Calculations on calcium metagermanate perovskite in Pnma (-2.25% biaxial strain in the (100) plane) with LDA yield a calculated smallest direct gap of 2.716 eV.

With WC, we obtain for In3AlAs4 in Pmm2 (remark: doubtful: the gap is so narrow that the bands may be crossed or inverted) a calculated smallest direct gap of 0.029 eV.

Calculations on NbRhPb in F$\bar{4}$3m (on the lattice of NbRhSn) with r²SCAN yield a calculated smallest direct gap of 1.299 eV.

Calculations on Ta$_{2}$WO$_{8}$ in Cm (on the lattice of V2WO8) with LDA+U yield a calculated smallest direct gap of 2.107 eV.

Calculations on hafnium germanate in Cmmm (at 5 GPa) with HSE06 yield a calculated smallest direct gap of 3.499 eV.

Calculations on delafossite copper indium oxide in R$\bar{3}$m with HSE06 yield a calculated smallest direct gap of 2.617 eV.

Calculations on Rb2Li2SiO4 in C2/m with DD-RSH-CAM yield a calculated smallest direct gap of 7.590 eV.

With HSE06, we obtain for PbCdSn$_{2}$Se$_{4}$ in C2/m a calculated smallest direct gap of 0.999 eV.

With HSE06, we obtain for Cd2Be3S2Te3 in R3m a calculated smallest direct gap of 0.975 eV.

With AM05, we obtain for Cs$_{2}$OsO$_{2}$F$_{4}$ in C2/m (+2.4% uniaxial strain along [001]) a calculated smallest direct gap of 1.247 eV.

With BLYP, we obtain for Pb$_{3}$Sn$_{3}$SeS$_{5}$ in Cm a calculated smallest direct gap of 1.028 eV.

With r²SCAN, we obtain for Cs$_{2}$Ag$_{2}$ThS$_{4}$ in C2/m a calculated smallest direct gap of 1.909 eV.

Calculations on AuLiF$_{6}$ in R$\bar{3}$ with r²SCAN (remark: doubtful: two programs disagree under PBEsol) yield a calculated smallest direct gap of 2.658 eV.

With HSEsol, we obtain for Ca6STeSe4 in C2/m a calculated smallest direct gap of 3.389 eV.

Calculations on cesium iodate in Pmn2$_{1}$ with HSE06 yield a calculated smallest direct gap of 3.808 eV and a median energy of the optical transitions of 8.926 eV. In experiments on CsIO3 (R3m), the band gap is 4.2 eV (powder).

Calculations on NaAgMgSiTe$_{4}$ in I$\bar{4}$ with HISS yield a calculated smallest direct gap of 2.912 eV.

With DD-r2SCANH, we obtain for ordered Rb$_{0.5}$K$_{0.5}$LiS in P4mm a calculated smallest direct gap of 5.096 eV.

Calculations on MgHgZnTe$_{3}$ in Pmm2 with optB88-vdW yield a calculated smallest direct gap of 0.530 eV.

With N12-SX, we obtain for MgSiSe$_{3}$ in R$\bar{3}$ a calculated smallest direct gap of 1.944 eV.

Calculations on La$_{6}$TeS$_{12}$ in R$\bar{3}$ with HSE06 yield a calculated smallest direct gap of 0.405 eV.

With HSE06, we obtain for Ba$_{2}$CdO$_{3}$ in C2/c (on the lattice of Ba2ZnO3) a calculated smallest direct gap of 3.747 eV.

With GW (G0W0 from HSE06), we obtain for LiGaSeS in I212121 (+1.5% biaxial strain in the (001) plane) a calculated smallest direct gap of 4.429 eV.

With r2SCAN+rVV10, we obtain for K$_{2}$SCl$_{6}$ in C2/m a calculated smallest direct gap of 2.439 eV.

With BEEF-vdW, we obtain for ordered In$_{0.5}$Ga$_{0.5}$S$_{0.75}$Se$_{0.25}$ in R3m a calculated smallest direct gap of 0.896 eV.

Calculations on GaAl3N4 in P-4m2 (+2% biaxial strain in the (100) plane, other dimensions held) with r²SCAN yield a calculated smallest direct gap of 3.568 eV. Measurements on GaAl3N4 (alloy, P63mc) find a band gap of 5.2 eV (film, doped, 295 K, photoluminescence).

Calculations on aluminum monoxycarbide in P$\bar{4}$m2 with LDA yield a calculated smallest direct gap of 1.227 eV.

With HSE06, we obtain for zinc telluride (+1.6% uniaxial strain along [111], other dimensions held) a calculated smallest direct gap of 2.124 eV. When unstrained ZnTe (sphalerite, F-43m) is measured, the band gap is 2.2 eV.

With r2SCAN50, we obtain for Ga3AlPAs3 in Pmm2 a calculated smallest direct gap of 4.036 eV.

Calculations on ordered In$_{0.5}$Ga$_{0.5}$S$_{0.5}$Se$_{0.5}$ in Cm (-2.25% biaxial strain in the (001) plane, other dimensions held) with MN15 yield a calculated smallest direct gap of 3.951 eV.

With optB88-vdW, we obtain for SnMgSe$_{2}$ in P6$_{3}$mc a calculated smallest direct gap of 1.577 eV.

Calculations on RbKCd2As2 in P4mm with PBEsol (remark: doubtful: the gap is so narrow that the bands may be crossed or inverted) yield a calculated smallest direct gap of 0.175 eV.

Calculations on Tl$_{3}$TaTe$_{4}$ in I$\bar{4}$3m with DD-RSH-CAM yield a calculated smallest direct gap of 1.819 eV.